LAK run on Lu2STe [#160] (remark: doubtful: it includes the strain energy of another functional's geometry) finished: energy relative to the R-3m structure = -40.95 meV/atom
HSE run on Mn2S8TiV [#2], P-1 order with 33% unlike pairs (remark: doubtful: it includes the strain energy of another functional's geometry) finished: formation energy = -0.9 eV per atom
PET-OMAD-S (machine-learned potential) run on MoN2Sc [#166] finished: elastic constant C44 = 196.1 GPa, Poisson's ratio (Hill average) = 0.259, longitudinal speed of sound in a polycrystal = 8.437 km/s, transverse speed of sound in a polycrystal = 4.811 km/s, elastic Debye temperature = 732.6 K
HSE run on niobium diarsenide [#12], +2.4% biaxial strain in the (001) plane finished: energy relative to the unstrained cell = 20.85 meV/atom, mean in-plane stress, positive in tension = 6.586 GPa
HSE run on B4UW [#65], +3% biaxial strain in the (001) plane (remark: doubtful) finished: magnetic moment = 0.3 μB per atom
GGA-PBEsol run on CdPd2Pt5 [#139] finished: volume = 15 Å³ per atom
GGA-PBEsol run on Ba2MnO6Te [#123], P4/mmm order with 67% unlike pairs finished: volume = 13 Å³ per atom; vs experiment: Ba2MnO6Te (Fm-3m): volume = 13.91 Å³/atom (diffraction)
evGW@r2SCAN run on MoO8WZr [#8], at 3 GPa finished: theoretical smallest direct gap = 5.625 eV
GGA-PBEsol run on CaZrP2O8 [C2/m] (remark: doubtful) finished: hole mass (harmonic mean over directions) = 3.391 m_e
LDA run on CH7N7O4 [#7] finished: theoretical band gap = 2.3 eV
PET-OMat-S (machine-learned potential) run on Co2PdPt2 [#12] finished: bulk modulus = 179 GPa
PET-OMAD-S (machine-learned potential) run on HfNbS8Sn2 [#12] (remark: without LO-TO splitting) finished: highest zone-center phonon = 333 cm⁻¹
r²SCAN run on CuOScSe [#166] finished: hole mass (harmonic mean over directions) = 0.613 m_e
GGA-PBEsol run on LiBGeS4 [I-4], I-4 order with 78% unlike pairs finished: formation energy = -0.6 eV per atom
HSE run on triclinic disilver dimolybdate, +1% biaxial strain in the (100) plane finished: longest distance from O to its first shell of neighbours = 2.043 Å, strain normal to the (100) plane = -1.298 %
HSE06+D3 run on C11H13ClN2O [#2], +0.5% uniaxial strain along [100] finished: theoretical band gap = 4.2 eV